DFT results

Calculations on β-As2Te3 in R-3m with BEEF-vdW yield a mean atomic volume of 29.9 Å^3/atom. When As2Te3 (C2/m) is measured, the volume is 28.47 Å³/atom (diffraction).

Calculations on Pb3Sn2S2Se3 in R3m (-1.5% biaxial strain in the (11-20) plane) with HISS+SOC yield a mean atomic volume of 27.0 Å^3/atom.

Calculations on Ti3Nb in Cmcm with r2SCAN+D3(BJ)-ATM+SOC yield a mean atomic volume of 17.2 Å^3/atom.

Calculations on NaKAuAs in Ama2 with GGA-PBEsol yield a mean atomic volume of 25.8 Å^3/atom.

With TPSSh, we obtain for Au2CdSiTe4 in I-4 a mean atomic volume of 31.0 Å^3/atom.

Calculations on ScBiO4 in Cmmm with GGA-PBEsol yield a mean atomic volume of 12.9 Å^3/atom.

Calculations on Hg4MgZnSe4Te2 in C222 with GAM yield a mean atomic volume of 32.5 Å^3/atom.

Calculations on Mg3SnS2Te2 in P3m1 (P = 6 GPa) with vdW-DF3-opt2 yield a mean atomic volume of 26.2 Å^3/atom.

Calculations on In4AlP4As in I-4m2 (P = 1 GPa) with HISS yield a mean atomic volume of 24.3 Å^3/atom.

Calculations on Ga4P3Bi in P-43m with r²SCAN yield a mean atomic volume of 22.8 Å^3/atom.

With r²SCAN, we obtain for Na2CdSnSeS3 in P1 a mean atomic volume of 27.6 Å^3/atom.

With rev-vdW-DF2, we obtain for Hf2IClBr4 in Pm a mean atomic volume of 30.8 Å^3/atom.

Calculations on CsLiHgTe2 in I-4m2 with GGA-PBEsol yield a mean atomic volume of 32.5 Å^3/atom.

With r²SCAN, we obtain for PdAg2I6 in P-31m a mean atomic volume of 32.0 Å^3/atom.

With MS-PBEl, we obtain for rutile NbO2 in P4_2/mnm a mean atomic volume of 11.9 Å^3/atom. As measured, NbO2 (I41/a) has a volume of 11.59 Å³/atom (diffraction).

With r²SCAN, we obtain for 2H-AuAlO2 a mean atomic volume of 11.1 Å^3/atom.

With GGA-PBEsol, we obtain for Ba2Ga4SeS3Te4 in Pm a mean atomic volume of 30.5 Å^3/atom.

Calculations on Zr2AlC in R3m with r²SCAN yield a mean atomic volume of 17.4 Å^3/atom.

With SevenNet-l3i5 (machine-learned potential), we obtain for ZnCrP2O7 in P1 a mean atomic volume of 11.9 Å^3/atom.

Calculations on Na2CdSnSe4 in I-4 with MACE-MPA-0 (machine-learned potential) yield a mean atomic volume of 31.6 Å^3/atom.

Calculations on Rh2FeAl in P4/mmm with MACE-MPA-0 (machine-learned potential) yield a mean atomic volume of 13.7 Å^3/atom.

Calculations on Ba2Sb2O7 in Imma with r²SCAN yield a mean atomic volume of 14.8 Å^3/atom.

Calculations on B4P2AsSb in R3m (P = 3 GPa) with GFN1-xTB (tight binding) yield a mean atomic volume of 13.1 Å^3/atom.

Calculations on CsNaTeBr4Cl2 in C2 with GGA-PBEsol yield a mean atomic volume of 38.7 Å^3/atom.

Calculations on Cd2HgSe3 in P3m1 with Stillinger-Weber (force field) yield a mean atomic volume of 27.8 Å^3/atom.

With r2SCAN+SOC, we obtain for Zr2PdAs3 in P-4m2 a mean atomic volume of 18.9 Å^3/atom.

Calculations on AgCu2 in Immm with MS1 yield a mean atomic volume of 13.2 Å^3/atom.

Calculations on Cs2RbTlPd2S4 in Cm with GGA-PBEsol yield a mean atomic volume of 26.8 Å^3/atom.

With HSE06, we obtain for Ta2V in P4/nmm a mean atomic volume of 16.5 Å^3/atom.

With rMS-RPBEl, we obtain for Pb2AlTaO6 in R-3 a mean atomic volume of 12.3 Å^3/atom.

With r2SCAN+rVV10, we obtain for In2Ga3As2Sb3 in R3m a mean atomic volume of 28.4 Å^3/atom.

With r2SCAN+SOC, we obtain for HfTiCN in I4_1md a mean atomic volume of 11.0 Å^3/atom.